How well do first-principles methods describe KLi6TaO6 (R-3m)?

Lattice constant c
- calculated, DFT (r2SCAN): 7.188 Å
- experiment: 7.212 Å (experiment)

Lattice constant a
- calculated, DFT (r2SCAN): 8.191 Å
- experiment: 8.226 Å (experiment)